| compound | space group | functional | remark | result | measured |
|---|---|---|---|---|---|
| Al7W12TcO48 | P1 | r2SCAN | the magnetic order is undecided | site magnetic moment (max.) 1.13 Bohr magnetons; magnetization 0.02 T; magnetic energy difference ΔE = E_other − E_FM (lowest-energy other order) 0.0 meV per magnetic atom | - |
| Sr₈Al₇ | P2₁3 | r2SCAN | the magnetic order is undecided | site magnetic moment (max.) 0.08 Bohr magnetons; magnetization 0.06 T; abs(P(E_F)) 1 % | - |
| Gd₂Ni₇ | R-3m | r2SCAN | - | site magnetic moment (max.) 7.12 Bohr magnetons; magnetization 1.16 T; abs(P(E_F)) 51 %; magnetic energy difference ΔE = E_other − E_FM (lowest-energy other order) -30 meV per magnetic atom | Gd2Ni7 (phase not stated): saturation moment per atom 1.406 μB (probably not fully saturated) |
| Ba₂₃Sr₈PdO₃₂ | P4/mmm | r2SCAN0 | the magnetic order is undecided | site magnetic moment (max.) 1.36 Bohr magnetons; magnetization 0.02 T | - |
| Ni₃Se₈ | R-3 | r2SCAN+rVV10 | the magnetic order is undecided | site magnetic moment (max.) 0.99 Bohr magnetons; magnetization 0.05 T; abs(P(E_F)) 42 %; magnetic energy difference ΔE = E_other − E_FM (lowest-energy other order) -47 meV per magnetic atom | - |
| Sc₃Mg₂ | Cmcm | r2SCAN+rVV10 | the magnetic order is undecided | site magnetic moment (max.) 0.27 Bohr magnetons; magnetization 0.01 T; abs(P(E_F)) 10 %; magnetic energy difference ΔE = E_other − E_FM (lowest-energy other order) -1.7 meV per magnetic atom | - |
| Gd2Hg | P63/mmc | r2SCAN+rVV10 | - | site magnetic moment (max.) 7.51 Bohr magnetons; magnetization 0.00 T; abs(P(E_F)) 0.00 %; magnetic energy difference ΔE = E_other − E_FM (lowest-energy other order) -30.8 meV per magnetic atom | - |
| barium rhodate | C2/m | r2SCAN | - | site magnetic moment (max.) 0.59 Bohr magnetons; magnetization 0.17 T; abs(P(E_F)) 100 %; magnetic energy difference ΔE = E_other − E_FM (lowest-energy other order) 14 meV per magnetic atom | - |
| Bi8In3Nb4MoO28 | P1 | r2SCAN | the magnetic order is undecided | site magnetic moment (max.) 1.50 Bohr magnetons; magnetization 0.06 T; magnetic energy difference ΔE = E_other − E_FM (lowest-energy other order) 0.0 meV per magnetic atom | - |
| Sr₂ZnReO₆ | I4/m | r2SCAN | - | site magnetic moment (max.) 0.44 Bohr magnetons; magnetization 0.09 T; abs(P(E_F)) 100 %; magnetic energy difference ΔE = E_other − E_FM (lowest-energy other order) 4 meV per magnetic atom | - |
| CeIn₃ | Pm-3m | r2SCAN | - | site magnetic moment (max.) 0.96 Bohr magnetons; magnetization 0.00 T; abs(P(E_F)) 0.00 %; magnetic energy difference ΔE = E_other − E_FM (lowest-energy other order) -10 meV per magnetic atom | ordered moment 0.5 μB (cubic AuCu3 type, for Ce, neutron diffraction) |
| HgMnTeO6 | P312 | HSE06 | the magnetic order is undecided | site magnetic moment (max.) 2.60 Bohr magnetons; magnetization 0.00 T; magnetic energy difference ΔE = E_other − E_FM (lowest-energy other order) 0.0 meV per magnetic atom | - |